First-principles data

Calculations on Bi3FeO7 (P21, monoclinic) with r2SCAN+U yield a ΔE_f of -1.3 eV/atom. Calculations on YFeH4 (Cmcm, orthorhombic) with r2SCAN+rVV10 yield an incompressibility of 117 GPa. Calculations on Sr2SnS4 (Ama2, orthorhombic) with HSE06 yield a computed direct band gap of 3.60 eV. Calculations on a (010) slab of Ta2V3B6 (Cmmm, orthorhombic) with r²SCAN yield a surface energy σ of 3.9 J/m^2. With r²SCAN, we obtain for Ca5Al2Sb6 (Pbam, orthorhombic) a r2SCAN electronic dielectric constant of 11.85. Calculations on Ca3GaAs3 (Pnma, orthorhombic) with r2SCAN+rVV10 yield a net magnetic moment μ of 0.0 μ_B/atom. Calculations on FeO (ferrous oxide) (C2/c, monoclinic) (start: HSE06) with spin-polarised G₀W₀@HSE06 (with PBEsol+U's spin-orbit coupling added) yield a HSE06+G0W0 band gap with spin-orbit coupling of 2.39 eV, an energy separation between spin-up and spin-down conduction band minima from one-shot GW on HSE06 with spin-orbit interaction of 0.00 eV and a separation between the CBM and the lowest empty d state in spin-orbit-corrected one-shot GW starting from HSE06 of 1.17 eV. Calculations on Bi2Sn2Te2S3 (P-3m1, trigonal) with r2SCAN+rVV10 yield an atomic volume of 28 Å3/atom. Calculations on GaIr2O6 (P42/mnm) with r²SCAN yield an incompressibility of 260 GPa. Calculations on the (0001) surface of RbK2Ag3P2 (R-3m) with r2SCAN+rVV10 yield an E_vac − E_VBM of 2.3 eV. Calculations on Dy3Co6Sn5 (Immm) with r²SCAN yield an atomic volume of 18 Å3/atom. Calculations on MgB4 (Pnma) with r2SCAN+rVV10 yield a ΔE_f of -0.2 eV/atom. Experiment gives MgB4 (Pnma) a formation enthalpy of -73.67 kJ/mol (calorimetry). With r²SCAN, we obtain for KScSiO4 (P31c, trigonal) a crystallographic density D_x of 2.51 g/cc, a decomposition energy (negative if stable) of 73 meV atom⁻¹ and an energy of cohesion of 6.06 eV/atom. Calculations on Sr16Fe16O47 (I4/mmm, tetragonal) with r2SCAN+U yield an atomic volume of 12 Å3/atom. Calculations on ZrGeO3 (R-3, rhombohedral) with a photovoltaic cell's simulation (drift-diffusion, with HSE06's gap and AMSET on r2SCAN's bands) yield a power conversion efficiency under lamp illumination of 0 %. With r²SCAN, we obtain for zinc-blende BeSe (F-43m) a crystallographic density D_x of 4.25 g/cc and an energy of cohesion of 4.10 eV/atom. Experimentally, it has a density of 4.32 g/cm³ (zincblende, calculated (X-ray) density) and a cohesive energy of 725 kJ/mol (heats of formation). With r2SCAN+U, we obtain for Ge2Mo2O7 (C2/m, monoclinic) a highest magnetic moment on any atom of 1.79 μB and a magnetization of 0.00 T. Calculations on CaPd2As (Pnma, orthorhombic) with r²SCAN yield a computed electronic band gap of 0.0 eV. With a test of r2SCAN+U's magnetic order (no splitting calculated), we obtain for α-copper iodate (remark: not an altermagnet) a HSE06-calculated average altermagnetic (AM) splitting of opposite-spin bands of 0.000 eV. With r²SCAN, we obtain for SrCuF4 (I4/mcm, tetragonal) a ΔE_f of -3.1 eV/atom. Calculations on MgZnTi2O6 (R3) with r²SCAN yield an atomic volume of 10 Å3/atom. Calculations on a (100) slab of A15 Ti3Hg with r²SCAN yield a work function φ of 3.7 eV. Calculations on Ge2Te3 (P-31m, trigonal) with vdW-DF-cx yield a net magnetic moment μ of 0.0 μ_B/atom. Calculations on V2O3 (Ibca) with r2SCAN+U yield an atomic volume of 10 Å3/atom. When V2O3 (R-3c) is measured, the volume is 9.91 Å³/atom (diffraction).